Simulation summary

lithium zirconium iridium germanide (LiZrIrGe) [No. 216]
functional: mTASK
hole effective mass (harmonic mean over directions): 0.599 m0

Sn₄TiS₄Se₆ [No. 156], (0001) plane strained biaxially by +2.25%
functional: r2SCAN+D3(BJ)
remark: without LO-TO splitting
highest-frequency Γ mode without LO–TO splitting: 323 cm-1

InAl3N2As2 [P3m1]
functional: SCAN
mean density of states in a window of roughly ±0.2 eV centred on E_F: 0.075 states/eV per atom

Cu3AsSe4 [I-42m], +3% shear strain between [110] and [001]
functional: r2SCAN+D4
calculated bandgap energy: 0.00 eV
experimental value: unstrained Cu3AsSe4 (I-42m): band gap 0.88 eV (298 K)

Pb₃ZnSTe₂Se [No. 6], ε_[001] = +2.4%, uniaxial
functional: PBEsol
volume per atom: 29.8 Å3/atom

Hf₂SiC [No. 194]
functional: PBEsol
remark: without LO-TO splitting
highest-frequency Γ mode without LO–TO splitting: 596 cm-1

ordered Zn₀.₅Cd₀.₅P₂ [No. 7], under +4.5% shear between [010] and [001]
functional: PBEsol
frequency of the lowest Γ-point optical mode (negative values denote imaginary frequencies): 65.46 cm-1
relative permittivity ε_r (electronic contribution, averaged over directions): 10.35
polarization-averaged long-wavelength refractive index: 3.217

MgCd2HgS4 [Pm], +1.2% uniaxial strain along [001]
functional: DD-RSH-CAM
calculated lowest direct band-gap energy E_dir: 2.659 eV

lithium barium antimonide (LiBaSb) [No. 187]
functional: rev-vdW-DF2
volume per atom: 32.0 Å3/atom
experimental value: LiBaSb (P63/mmc): volume 31.22 Å³/atom (293 K, diffraction)

intermetallic MnCoRhSn [No. 47]
functional: HSE06
remark: doubtful: it relaxed to a cell whose proportions differ from the given one's by over 8%
mean density of states in a window of roughly ±0.2 eV centred on E_F: 0.352 states/eV per atom
spin polarisation in the vicinity of the Fermi level: -17.20 %
VRH shear modulus G: 63.32 GPa
isotropic Young's modulus in the Voigt–Reuss–Hill (VRH) scheme: 164.0 GPa
largest local magnetic moment (spin contribution): 4.256 μ_B
isotropic Poisson ratio (VRH): 0.295

intermetallic RuRhGa₂ [No. 123], at the lattice parameters of RuRhAl₂
functional: r2SCAN
average nearest-neighbor distance: 2.578 Å
mean Ga-site bond distance (CN = 8): 2.578 Å

intermetallic PdCu₄ [No. 87]
functional: OFR2
volume per atom: 12.1 Å3/atom
experimental value: PdCu4 (P42/m): volume 12.44 Å³/atom (diffraction)

Na2HgSiS4 [I-42m]
functional: r2SCAN
volume per atom: 24.3 Å3/atom

wurtz-stannite Ag₂ZnSiS₄
functional: SCAN
remark: doubtful: it includes the strain energy of another functional's geometry
E_form: -0.59 eV per atom

ordered BeSiP₀.₅Sb₁.₅ [No. 5]
functional: HSE06
E_form: -0.07 eV per atom

ordered Mg₀.₂₅Zn₀.₇₅S₀.₇₅Se₀.₂₅ [No. 160], at the lattice parameters of CdZn₃S₃Se
functional: HSE06
calculated lowest direct band-gap energy E_dir: 3.106 eV